First-principles data

A lead-on-sulfur substitution (Pb(S)) in 2H-GaS (1/16 substitution) was studied in r2SCAN+D3(BJ) (remark: doubtful: the moment doesn't fit the electron count, so bands are partly filled on this k-mesh), where its computed widest gap near the Fermi level equals 0.256 eV and its computed gap between filled and empty levels equals 0.000 eV. In the lab, undoped GaS (P63/mmc) shows a band gap of 2.55 eV (derivative of transmittance and reflectance spectra). A neutral oxygen vacancy defect (Vac(O)) (site 3 of 8) in BiTeO₄ (Cc) (calculated in a cell of 24 atoms) was studied in DD-r2SCANH, where its computed widest gap near the Fermi level equals 3.676 eV and its computed gap between filled and empty levels equals 3.676 eV. Within sX-LDA, a neutral Sb-on-Al antisite in Ga2Al2P3Sb (C2) (32-atom cell) is found to have a computed widest gap near the Fermi level of 0.319 eV and a computed gap between filled and empty levels of 0.214 eV. A thallium-on-aluminum substitution (Tl(Al)) in chalcopyrite CuAlSe₂ (1/10 substitution) was studied in evGW0@PBEsol, where its computed widest gap near the Fermi level equals 1.184 eV and its computed gap between filled and empty levels equals 1.184 eV. As measured, undoped CuAlSe2 (I-42d) has a band gap of 2.67 eV (direct). Within DFT-HSE06, a nitrogen-on-oxygen substitution (N(O)) in Li₂O (P4₂/mnm) (1/8 substitution) is found to have a computed widest gap near the Fermi level of 2.224 eV, a computed gap between filled and empty levels of 2.224 eV, a net spin moment of the cell of 1 μB and a largest spin moment on one atom of 0.712 μB. Experimentally, undoped Li2O (Fm-3m) has a band gap of 8.0 eV (single crystal). Within DFT-r2SCAN, ZnFePO₅ (P1̄) (remark: doubtful) is found to have a computed widest gap near the Fermi level of 1.194 eV. A neutral sulfur vacancy defect (Vac(S)) (site 2 of 2) in Zn₇S₃Te₄ (Imm2) (calculated in a cell of 28 atoms) was studied in r2SCAN+D4, where its computed widest gap near the Fermi level equals 1.178 eV and its computed gap between filled and empty levels equals 1.178 eV. Sr₂ScNbO₆ (C2/m) was studied in TM, where its computed widest gap near the Fermi level equals 3.089 eV and its computed gap between filled and empty levels equals 3.089 eV.